{"compound": "alpha-quartz SiO2", "space_group": "P3_121", "system": "(0001)-plane biaxial strain: +0.75%", "method": "r2SCAN", "calculated band-gap energy [eV]": 6.2, "lab value": "unstrained SiO2 (quartz, P3121): band gap = 9.0 eV (approximate)"}
{"compound": "CuSnO2", "system": "sheet, +1.6% biaxial strain in its plane", "method": "PBEsol", "calculated band-gap energy [eV]": 0.0}
{"compound": "ScNbO4", "space_group": "P-4m2", "method": "GW (G₀W₀@PBE)", "calculated band-gap energy [eV]": 2.9, "lab value": "ScNbO4 (monoclinic wolframite-type, P2/c): band gap = 4.8 eV (powder, UV-vis diffuse reflectance)"}
{"compound": "rocksalt SnTe", "space_group": "Fm-3m", "system": "+2% equibiaxial strain in (110), other strain components zero", "method": "PBEsol", "calculated band-gap energy [eV]": 0.0, "lab value": "unstrained SnTe (rock-salt, Fm-3m): band gap = 0.3 eV (0 K, direct)"}
{"compound": "WMoS4", "system": "sheet, +4% biaxial strain in its plane", "method": "HSE06", "calculated band-gap energy [eV]": 1.5}
{"compound": "NaAgO", "space_group": "I4/mmm", "system": "-1% uniaxial strain along [001]", "method": "PBE", "calculated band-gap energy [eV]": 1.3}
{"compound": "ordered Ge1.5Si1.5N4", "space_group": "R3", "method": "PBE", "calculated band-gap energy [eV]": 2.7}
{"compound": "Re1 S3 Se1 Sn1", "space_group": "P3m1", "method": "HSE06", "calculated band-gap energy [eV]": 0.0}
{"compound": "Ba1 Hf1 O6 Sr1 Ti1", "space_group": "I-4", "system": "+2% equibiaxial strain in (110), other strain components zero", "method": "LDA", "calculated band-gap energy [eV]": 2.4}
{"compound": "Al1 Ga5 N6", "space_group": "Cm", "system": "-3.6% uniaxial strain parallel to [010]", "method": "HSE06@PBE", "calculated band-gap energy [eV]": 3.2}
{"compound": "defect chalcopyrite HgGa2Se4", "system": "-3% equibiaxial strain in (110), other strain components zero", "method": "PBE+D3(BJ)", "calculated band-gap energy [eV]": 1.0, "lab value": "unstrained HgGa2Se4 (I-4): band gap = 1.95 eV (single crystal, photoelectric measurements)"}
{"compound": "Al1 O3 Y1", "space_group": "R32", "system": "-2% uniaxial strain parallel to [0001]", "method": "PBEsol", "calculated band-gap energy [eV]": 4.0}
{"compound": "Cd1 Ge2 Hf1 O5", "space_group": "P3m1", "system": "cell parameters taken from ZnGe2HfO5", "method": "LDA", "calculated band-gap energy [eV]": 0.0}
{"compound": "CsRbSn2Br6", "space_group": "P4/mmm", "system": "+3% biaxial strain in the (100) plane", "method": "PBEsol", "calculated band-gap energy [eV]": 0.6}
{"compound": "As10 Ba3 Hf3 Mg2", "space_group": "Amm2", "method": "r2SCAN+rVV10", "calculated band-gap energy [eV]": 0.0}
{"compound": "Cd5 S5 Se1 Zn1", "space_group": "P2", "system": "+1.5% uniaxial strain parallel to [001]", "method": "r2SCAN", "calculated band-gap energy [eV]": 1.5}
{"compound": "Al1 Sb1", "space_group": "F-43m", "method": "PBE+D3(BJ)", "calculated band-gap energy [eV]": 1.3, "lab value": "band gap = 1.6 eV (zincblende, 0 K)"}
{"compound": "O6 Sr2 Ti1 Zr1", "space_group": "P4mm", "method": "PBE+U", "calculated band-gap energy [eV]": 2.2}
{"compound": "ScInN2", "space_group": "P4/mmm", "system": "at 1.5 GPa", "method": "GW (G₀W₀@LDA)", "calculated band-gap energy [eV]": 1.1}
{"compound": "Ag3CuNi2Sn2", "space_group": "Amm2", "method": "r2SCAN", "calculated band-gap energy [eV]": 0.0}
{"compound": "Al3 Ga2 In1 N6", "space_group": "P3m1", "system": "(11-20)-plane biaxial strain: -1.6%", "method": "HSE06@PBE", "calculated band-gap energy [eV]": 2.3}
{"compound": "Mo1 S8 V1 W2", "space_group": "Pmm2", "system": "(010)-plane biaxial strain: -3%", "method": "optB88-vdW", "calculated band-gap energy [eV]": 0.0}
{"compound": "Ba1 O3 Ti1", "space_group": "Pm-3m", "system": "cell parameters taken from SrTiO3", "method": "optB88-vdW", "calculated band-gap energy [eV]": 1.8, "lab value": "unstrained Ba1 O3 Ti1 (Pm-3m): band gap = 3.41 eV (thermal gap from high-temperature equilibrium conductivity (above 600 C), conductivity minimum vs PO2)"}
{"compound": "Sc2InAlO6", "space_group": "P-6m2", "method": "r2SCAN0", "calculated band-gap energy [eV]": 5.2}
{"compound": "La1 Na1 O6 Zr2", "space_group": "Fm-3m", "method": "HSE06@PBE", "calculated band-gap energy [eV]": 4.8}
{"compound": "WS3", "space_group": "P6/mmm", "system": "at 6 GPa", "method": "r2SCAN", "calculated band-gap energy [eV]": 0.0}
{"compound": "Mo1 S2 Se2 W1", "space_group": "P3m1", "system": "+2.4% equibiaxial strain in (0001), other strain components zero", "method": "LDA (VWN)", "calculated band-gap energy [eV]": 0.5, "lab value": "Mo1 S2 Se2 W1 (alloy, P63/mmc): optical gap = 1.74 eV (nanostructure, UV-Vis absorbance)"}
{"compound": "Au3 Na1 S2", "space_group": "Fd-3m", "method": "PBE", "calculated band-gap energy [eV]": 0.4}
{"compound": "SrBr2", "space_group": "P42/mnm", "method": "HSE06@PBE", "calculated band-gap energy [eV]": 5.6}
{"compound": "Al2 N1 P1", "space_group": "P3m1", "method": "HSE06", "calculated band-gap energy [eV]": 0.2}
{"compound": "Ge1 Hf1 O8 Si2", "space_group": "I-4m2", "system": "-3% equibiaxial strain in (001), other strain components zero", "method": "PBE", "calculated band-gap energy [eV]": 2.3}
{"compound": "Cd1 Cs4 F12 Ni3", "space_group": "R-3m", "method": "PBE", "calculated band-gap energy [eV]": 1.6}